Simulation summary

Q: What does HSE06 give for LiLa2NbO6 (P21/c) ((001) plane strained biaxially by +1.2%)?
A: The unit cell dimension a is 5.667 Å, the lattice constant b is 5.861 Å, the cell length c is 9.640 Å, the crystal density is 6.045 g cm⁻³, the mean nearest-neighbour distance is 2.077 Å and the min. La–1NN distance is 2.395 Å.
In the lab, LiLa2NbO6 (P21/c) shows a = 5.603, b = 5.763 Å (3.5 K, neutron powder diffraction, on the paper's own axes).

Task: estimate the r2SCAN result for Ru4CoPtAl6 (P4/mmm).
Answer: unit cell dimension a 2.983 Å, cell length c 17.69 Å, crystal density 8.652 g cm⁻³, mean nearest-neighbour distance 2.549 Å, min. Pt–1NN distance 2.666 Å and maximum first-shell bond length around platinum 2.994 Å

Task: estimate the PBEsol result for KPH (P1) (uniaxial strain ∥ [100]: -3%).
Answer: unit cell dimension a 4.742 Å, lattice constant b 5.485 Å, cell length c 6.056 Å, crystal density 1.698 g cm⁻³, mean nearest-neighbour distance 1.864 Å and min. K–1NN distance 2.639 Å

Task: estimate the PBEsol result for KAgC2N2 (R-3m).
Answer: unit cell dimension a 4.181 Å, cell length c 27.88 Å, crystal density 2.349 g cm⁻³, mean nearest-neighbour distance 1.588 Å, min. Ag–1NN distance 2.007 Å and maximum first-shell bond length around silver 2.007 Å
When KAgC2N2 (P-31c) is measured, the density is 2.36 g/cm³ (298 K).